Formula & Symmetry & System & Theory & Volume [Å³/atom] & measured \\
\hline
TiNiP & #62 & - & r2SCAN & 12.3 & - \\
ScAl$_3$C$_3$ & #160 & - & r2SCAN+rVV10 & 11.6 & ScAl3C3 (P63/mmc): volume = 11.68 Å³/atom (diffraction) \\
LiRh$_2$Pb & #225 & - & PBEsol & 15.1 & - \\
Pb(BH$_4$)$_2$ & #164 & - & r2SCAN & 10.9 & - \\
BiTaS$_2$ & #194 & - & r2SCAN & 21.7 & - \\
CsHSe & #129 & - & r2SCAN & 29.6 & - \\
Tl$_2$CuIn$_3$Se$_6$ & #160 & - & r2SCANh & 25.6 & - \\
(HF)3(NF3) & R3 & - & r2SCAN+D4 & 11.4 & - \\
SrCuO$_2$ & #63 & - & vdW-DF-cx & 14.1 & - \\
RhTe & P63/mmc & - & r2SCAN & 20.0 & volume = 19.51 Å³/atom (diffraction) \\
ZrGe2O6 & R3 & no spin & r2SCAN+rVV10 & 11.2 & - \\
NaGe & #123 & - & r2SCAN & 20.1 & - \\
ScNiP & #187 & - & r2SCAN & 14.8 & - \\
CaGd$_2$Al$_2$O$_7$ & #139 & - & r2SCAN & 11.0 & - \\
CuSe$_2$Cl & #24 & - & r2SCAN+rVV10 & 23.9 & - \\
tetragonal BiOCl & P4/nmm & - & r2SCAN & 19.2 & volume = 18.49 Å³/atom (293 K, diffraction) \\
H$_{20}$Si$_{17}$O$_7$F$_{14}$ & #1 & - & r2SCAN+rVV10 & 14.5 & - \\
Cs$_3$AlF$_6$ & #225 & - & HSE06 & 20.3 & volume = 20.26 Å³/atom (diffraction) \\
HgInGaSe$_2$ & #156 & - & r2SCAN+rVV10 & 28.4 & - \\
BiNb2S4 & R-3m & - & r2SCAN & 21.0 & - \\
rock-salt LiCl & #225 & - & r2SCAN & 16.7 & volume = 17.00 Å³/atom (diffraction) \\
TlBiS$_2$ & #227 & - & r2SCAN+rVV10 & 26.5 & TlBiS2 (R-3m): volume = 26.59 Å³/atom (295 K, diffraction) \\
Ag3Ir(CN)6 & Im-3m & - & r2SCAN & 34.7 & - \\
CsBi$_2$CuS$_4$ & #36 & - & r2SCAN+rVV10 & 25.9 & volume = 26.35 Å³/atom (diffraction) \\